LiCrO(SO4) (P-1, #2) by r2SCAN+U → theoretical minimum direct band gap 1.74 eV
α-gallium by r2SCAN meta-GGA → average volume per atom 19.2 Å3/atom [measured: volume = 19.47 Å³/atom (diffraction)]
Cu5In4S9 (C2, #5) by DFT (PBE) → formation energy from the elements -0.47 eV per atom
LiNi2BeSi2 (P-3m1, #164) by r2SCAN meta-GGA → mass per unit volume 5.02 g/cm^3, E_hull (compound itself excluded from the hull) 107 meV/atom, E_coh 4.34 eV per atom, density of states at the Fermi level 0.20 per eV per atom
Sr3CoMnO7 (I4mm, #107) by r2SCAN meta-GGA → formation energy from the elements -2.41 eV per atom
BiTh2N2 (I4/mmm, #139) by r2SCAN meta-GGA → mass per unit volume 9.94 g/cm^3, E_hull (compound itself excluded from the hull) -171 meV/atom, E_coh 6.47 eV per atom, density of states at the Fermi level 0.16 per eV per atom [measured: density = 10.3 g/cm³ ((Na0.25Bi0.75)2O2Cl type, X-ray density)]
half-Heusler lanthanum platinum bismuthide by the RPA on formation and cohesion (on PBEsol's orbitals) → formation energy in the random phase approximation -1.08 eV per atom
chalcopyrite In0.5Al0.5As by r2SCAN meta-GGA → mass per unit volume 4.76 g/cm^3, E_hull (compound itself excluded from the hull) 2 meV/atom, E_coh 3.44 eV per atom
Cs4Pb9 (I4mm, #107) by r2SCAN meta-GGA → average volume per atom 47.7 Å3/atom
La2Ni2O5 (P4/mmm) by r2SCAN meta-GGA → mass per unit volume 7.09 g/cm^3, E_hull (compound itself excluded from the hull) 95 meV/atom, E_coh 5.96 eV per atom
YPt3Si2 (P6/mmm) by r2SCAN meta-GGA → net magnetization 0.00 Bohr magnetons per atom
Na3MoF6 (Fm-3m, #225) by r2SCAN+U → average volume per atom 14.7 Å3/atom